Calculated properties

CsCl-type RhBe / r²SCAN / volume 10.6 Å³/atom
CuGaI4 (I-4, no. 82) / r2SCAN+rVV10 / volume 35.2 Å³/atom; vs observed: volume = 35.91 Å³/atom (diffraction)
PbOF (C2/c) / optB86b-vdW / volume 15.2 Å³/atom
KLiBi2O6 (R3) / HSE06+D3 / volume 12.9 Å³/atom
Ac2ThN2 (P-3m1, no. 164) / r²SCAN / volume 24.7 Å³/atom
Tl7Sm6SnSe14 (R-3, no. 148) / r2SCAN+rVV10 / volume 29.6 Å³/atom
BaAlF5 (P21, no. 4) / r²SCAN / volume 13.3 Å³/atom; vs observed: BaAlF5 (P212121): volume = 13.55 Å³/atom (diffraction)
ZrRhZn (Cmcm, no. 63) / r2SCAN+rVV10 / volume 16.6 Å³/atom
PdIn (Pm-3m) / r²SCAN / volume 17.4 Å³/atom
CsNdTi2O6 (P4/mmm, no. 123) / r²SCAN / volume 16.0 Å³/atom
HfRh3B (Pm-3m, no. 221) / r2SCAN+rVV10 / volume 13.6 Å³/atom
Cu3Au-type Pt3Pb / PBE / volume 17.6 Å³/atom; vs observed: volume = 16.71 Å³/atom (diffraction)
Na2ZnO2 (Ibam, no. 72) / r²SCAN / volume 13.1 Å³/atom
MgIrPt2 (P4/mmm, no. 123) / r²SCAN / volume 14.9 Å³/atom
Ba3ScTe5 (P63/mcm, no. 193) / r2SCAN+rVV10 / volume 34.2 Å³/atom
Na3AsS4 (P-421c, no. 114) / PBEsol / volume 21.5 Å³/atom
AlHF2 (P1, no. 1) / r²SCAN / volume 10.2 Å³/atom
Chevrel-phase LaMo6Se8 / r²SCAN / volume 21.3 Å³/atom
ScCoNi (Imma, no. 74) / r²SCAN / volume 13.5 Å³/atom
TiFeCo (Imma, no. 74) / r²SCAN / volume 12.9 Å³/atom
TaBeB4 (P6/mmm) / PBE / volume 8.4 Å³/atom
LiNpO4 (Cmmm, no. 65) / r2SCAN+rVV10 / volume 11.9 Å³/atom
RuP (Pnma, no. 62) / r²SCAN / volume 13.5 Å³/atom
CsPt2AuS4 (Cmmm, no. 65) / r2SCAN+rVV10 / volume 27.7 Å³/atom
Ba2P7I (P21/m) / r2SCAN+rVV10 / volume 26.5 Å³/atom
ordered Hf0.5Zr0.5O2 (P-4m2, no. 115) / r²SCAN / volume 11.2 Å³/atom
TiSeCl (P21/m, no. 11) / r2SCAN+rVV10 / volume 21.9 Å³/atom
Mg2GaSbO6 (R3, no. 146) / r²SCAN / volume 10.4 Å³/atom
BaSc6Sb4 (I4/mmm, no. 139) / PBE / volume 26.8 Å³/atom
K6Zn2O5 (P42/mnm, no. 136) / r²SCAN / volume 19.9 Å³/atom
BaCdZnO3 (C2/m, no. 12) / r²SCAN / volume 14.7 Å³/atom
LuCuGa3 (I4mm, no. 107) / BEEF-vdW / volume 18.0 Å³/atom